formula	symmetry	system	functional	result	lab value
HNiTe2	Pmn21, orthorhombic	-	LAK	reflectivity at 589 nm 42.98 %; optical constant n at 589 nm 2.560; optical constant n at 193 nm 1.879; Im(ñ) at 193 nm 1.423	-
Hf2CrZn	P4/mmm, tetragonal	constrained to the Ti2CrZn lattice	r2SCAN	C13 193.5 GPa; C33 281.4 GPa; C44 66.76 GPa; Poisson's ratio from the Hill-averaged bulk and shear moduli 0.365; polycrystalline longitudinal elastic wave velocity v_l 4.951 km s⁻¹; transverse sound velocity v_t of the polycrystalline aggregate 2.280 km s⁻¹	-
HfSn4S4Se6	P3m1, trigonal	(0001)-plane biaxial strain: +2%, cell clamped out of plane	HSE06+D3(BJ)	photon energy at which the absorption coefficient reaches 10 μm⁻¹ 2.439 eV; reflectivity at 589 nm 29.15 %; optical constant n at 589 nm 3.336; Im(ñ) at 589 nm 0.186; optical constant n at 193 nm 2.460; Im(ñ) at 193 nm 2.236	-
Y2Sc2O	P4/mmm, tetragonal	-	PBEsol	incompressibility 76 GPa	-
Na2AlGaSSe3	P1, triclinic	-	HSE06	calculated minimum vertical band gap 3.484 eV; hole conductivity effective mass (directional harmonic mean) 0.630 m0	-
AgS2TaO7	Cmcm, orthorhombic	-	r2SCAN+D3(BJ)	a 10.80 Å; lattice parameter b 7.693 Å; c 7.166 Å; calculated density 5.184 g/cm³; mean distance to the closest neighbouring atom 1.687 Å	-
FeRh2Ga	P4/mmm	-	r2SCAN+rVV10	electronic DOS in a window of about ±0.2 eV centered on the Fermi energy 0.474 states/eV per atom; Fermi velocity averaged over the Fermi surface 3.783 10⁵ m/s; electron spin polarization in an energy window around E_F -50.18 %; largest single-site spin moment (m_max) 3.368 Bohr magnetons	-
Ag7Cu	Pmmm	-	r2SCAN	calculated density 10.22 g/cm³; mean distance to the closest neighbouring atom 2.805 Å; a 2.904 Å; lattice parameter b 5.814 Å; c 7.876 Å; d_min(Ag–any atom) 2.769 Å	-
Y4Ag4Se3STe4	Pm	+3.6% shear strain between [001] and [010]	MN12-SX	calculated minimum vertical band gap 2.323 eV	-
LiSc2NbO6	R3, rhombohedral	-	HSE06	calculated E_gap 5.5 eV	-
AlGaTe2	Cm, monoclinic	(001)-plane biaxial strain: -3%	r2SCAN+D3(BJ)	hole conductivity effective mass (directional harmonic mean) 0.343 m0; strain-induced change in total energy 16.75 meV/atom; average in-plane stress (tensile positive) -3.046 GPa	-
Ta2IrAl3	P63/mmc	-	PBEsol	formation enthalpy -0.6 eV atom⁻¹	-
HfRh5	Cmmm, orthorhombic	(001)-plane biaxial strain: +1%, cell clamped out of plane	r2SCAN	electronic DOS in a window of about ±0.2 eV centered on the Fermi energy 1.118 states/eV per atom; strain-induced change in total energy 5.014 meV/atom; average in-plane stress (tensile positive) 5.259 GPa	-
CrPt	P4/mmm	-3% uniaxial strain along [001], other dimensions held	r2SCAN	electronic DOS in a window of about ±0.4 eV centered on the Fermi energy 1.114 states/eV per atom; largest single-site spin moment (m_max) 2.994 Bohr magnetons; strain-induced change in total energy 13.08 meV/atom; uniaxial stress σ (positive in tension) -10.17 GPa	unstrained CrPt (CuAu (L1_0) type, P4/mmm): ordered moment 2.24 μB (for Cr, 298 K, neutron diffraction)
tetrataenite (NiFe)	-	-	M06-SX	electronic DOS in a window of about ±0.2 eV centered on the Fermi energy 0.321 states/eV per atom; electron spin polarization in an energy window around E_F -44.08 %; largest single-site spin moment (m_max) 3.146 Bohr magnetons	NiFe (alloy, Fm-3m): ordered moment 2.6 μB (for Fe, neutron diffuse scattering)
SrHg2Sn2	P21/m	-	r2SCAN+SOC	V/N 28 Å3/atom	-